Compound & Symmetry & Method & Remark & Result & experimental value \\
\hline
Y-Pd-In compound Y$_{2}$Pd$_{2}$In & P4/mbm & DFT-r2SCAN & - & highest phonon frequency ω$_{max}$ 179 cm^-1; phonon band center 108 cm^-1; equivalent Debye temperature for the first phonon frequency moment 207 K; largest phonon band gap 0 cm^-1; ZPE 20.1 meV per atom; specific heat c$_{v}$ at 298 K 0.241 J/g·K & - \\
tetragonal spinel copper manganite & - & r2SCAN+U & has imaginary modes; may be too low, without LO-TO splitting & highest phonon frequency ω$_{max}$ 610 cm^-1 & - \\
pyrite-type nickel diselenide & - & DFT-r2SCAN & - & highest phonon frequency ω$_{max}$ 266 cm^-1; phonon band center 162 cm^-1; equivalent Debye temperature for the first phonon frequency moment 310 K; largest phonon band gap 40 cm^-1; ZPE 30.1 meV per atom; specific heat c$_{v}$ at 298 K 0.327 J/g·K & Debye temperature = 297 K (calorimetric) \\
Mg$_{2}$SiSe$_{4}$ & I-42m & r2SCAN+rVV10 & - & highest phonon frequency ω$_{max}$ 461 cm^-1; frequency of the highest longitudinal optical (LO) mode at the Γ point 461 cm^-1; phonon band center 203 cm^-1; equivalent Debye temperature for the first phonon frequency moment 390 K; largest phonon band gap 55 cm^-1; ZPE 37.8 meV per atom & - \\
Ba$_{3}$GaO$_{4}$F & I4/mcm & DFT-r2SCAN & - & highest phonon frequency ω$_{max}$ 651 cm^-1; frequency of the highest longitudinal optical (LO) mode at the Γ point 645 cm^-1; phonon band center 235 cm^-1; equivalent Debye temperature for the first phonon frequency moment 451 K; largest phonon band gap 145 cm^-1; ZPE 43.8 meV per atom & - \\
anti-ThCr2Si2-type Gd$_{2}$BiO$_{2}$ & - & DFT-r2SCAN & may be too low, without LO-TO splitting & highest phonon frequency ω$_{max}$ 583 cm^-1 & - \\
C40 CrSi2 & P6222 & DFT-r2SCAN & - & highest phonon frequency ω$_{max}$ 528 cm^-1; frequency of the highest longitudinal optical (LO) mode at the Γ point 512 cm^-1; phonon band center 334 cm^-1; equivalent Debye temperature for the first phonon frequency moment 641 K; largest phonon band gap 0 cm^-1; ZPE 62.1 meV per atom & Debye temperature = 793 K (single crystal, from elastic constants, from the single-crystal elastic constants of Nakamura) \\
Gd3ZnAlS7 & P63 & DFT-r2SCAN & - & highest phonon frequency ω$_{max}$ 479 cm^-1; frequency of the highest longitudinal optical (LO) mode at the Γ point 478 cm^-1; phonon band center 206 cm^-1; equivalent Debye temperature for the first phonon frequency moment 396 K; largest phonon band gap 66 cm^-1; ZPE 38.4 meV per atom & - \\
ThTi2O6 & C2/c & DFT-r2SCAN & - & highest phonon frequency ω$_{max}$ 814 cm^-1; frequency of the highest longitudinal optical (LO) mode at the Γ point 814 cm^-1; phonon band center 364 cm^-1; equivalent Debye temperature for the first phonon frequency moment 699 K; largest phonon band gap 21 cm^-1; ZPE 67.7 meV per atom & - \\
Aurivillius-phase lead bismuth niobate & Cmc2$_{1}$ & DFT-r2SCAN & - & highest phonon frequency ω$_{max}$ 883 cm^-1; phonon band center 303 cm^-1; equivalent Debye temperature for the first phonon frequency moment 582 K; largest phonon band gap 0 cm^-1; ZPE 56.4 meV per atom; specific heat c$_{v}$ at 298 K 0.297 J/g·K & - \\
Ga2TeSe2 & Cc & r2SCAN+rVV10 & - & highest phonon frequency ω$_{max}$ 291 cm^-1; frequency of the highest longitudinal optical (LO) mode at the Γ point 290 cm^-1; phonon band center 148 cm^-1; equivalent Debye temperature for the first phonon frequency moment 283 K; largest phonon band gap 27 cm^-1; ZPE 27.5 meV per atom & - \\
K$_{2}$(H$_{6}$TeO$_{6}$)(SeO$_{4}$) (potassium selenate tellurate) & C2/c & DFT-r2SCAN & - & highest phonon frequency ω$_{max}$ 3395 cm^-1; frequency of the highest longitudinal optical (LO) mode at the Γ point 3392 cm^-1; phonon band center 752 cm^-1; equivalent Debye temperature for the first phonon frequency moment 1443 K; largest phonon band gap 1825 cm^-1; ZPE 139.9 meV per atom & - \\
ordered Sn$_{0.5}$Ge$_{0.5}$Te & R-3m & r2SCAN+rVV10 & has imaginary modes; may be too low, without LO-TO splitting & highest phonon frequency ω$_{max}$ 160 cm^-1 & - \\
ordered Hg$_{0.5}$Zn$_{0.5}$S & Pna2$_{1}$ & DFT-r2SCAN & - & highest phonon frequency ω$_{max}$ 329 cm^-1; frequency of the highest longitudinal optical (LO) mode at the Γ point 329 cm^-1; phonon band center 179 cm^-1; equivalent Debye temperature for the first phonon frequency moment 343 K; largest phonon band gap 56 cm^-1; ZPE 33.2 meV per atom & - \\
A15 trimolybdenum silicide & - & DFT-r2SCAN & - & highest phonon frequency ω$_{max}$ 354 cm^-1; phonon band center 230 cm^-1; equivalent Debye temperature for the first phonon frequency moment 442 K; largest phonon band gap 8 cm^-1; ZPE 42.8 meV per atom; specific heat c$_{v}$ at 298 K 0.283 J/g·K & Debye temperature = 560 K (polycrystal, calorimetric, low-temperature specific heat) \\
ZnIn2GeN4 & I-42m & DFT-r2SCAN & - & highest phonon frequency ω$_{max}$ 717 cm^-1; frequency of the highest longitudinal optical (LO) mode at the Γ point 715 cm^-1; phonon band center 369 cm^-1; equivalent Debye temperature for the first phonon frequency moment 708 K; largest phonon band gap 113 cm^-1; ZPE 68.7 meV per atom & - \\